crystal  symmetry  case  functional  remark  result  measured
Ru2NiAg  No. 65  Cu-on-Ag substitution, 1 in 9  r²SCAN+rVV10  -  substitutional energy -1.03 eV  -
Mg3Y3IrPt2  No. 189  (10-10) facet, 6.3 Å film  hybrid DFT (HSE06)  -  vacuum work function 3.24 eV  -
Ni2Pt2Ag5  No. 71  -  DFT-PBEsol  -  E_form 0.09 eV/atom  -
beta-ZnP2  -  B-on-P substitution (site 4 of 4), 1 in 16  DFT-PBEsol  doubtful  substitutional energy 2.27 eV  -
Bi2Se2Te  No. 160  freestanding sheet, 3 layers  HSE06+D3  -  theoretical band gap Eg 0.41 eV  bulk Bi2Se2Te (alloy, R-3m): band gap = 0.25 eV (ARPES at 10-80 K)
Mg2YAg  F-43m  -  HSEsol+SOC  -  DOS within ~0.2 eV of EF 0.472 states/eV per atom; average electron speed at the Fermi level 5.229 10⁵ m/s  -
La3Cu  No. 62  (100) facet, 7.0 Å film  DFT (r2SCAN)  -  vacuum work function 2.83 eV  -
BaFeSi3  No. 107  (100) facet, 10.6 Å film  HISS  doubtful: it includes the strain energy of another functional's geometry  surface energy σ -0.80 J/m2  -
Hf5ZrFeSn2  No. 38  -  r²SCAN+rVV10  -  V/N 20.5 Å^3/atom  -
HfTi3C2N2  No. 99  vanadium-on-Ti substitution (site 1 of 3), 1 in 12  TASK  -  DOS within ~0.4 eV of EF 0.254 states/eV per atom; DOS spin polarization near EF -1.76 %; net spin magnetisation per cell 1.344 Bohr magnetons; maximum local spin moment 2.007 Bohr magnetons  -
Hf5BN4  No. 87  C-on-N substitution, 1 in 12  DFT-PBEsol  -  substitutional energy 1.59 eV  -
SnPb3  No. 122  -  hybrid DFT (HSE06)  -  V/N 31.0 Å^3/atom  -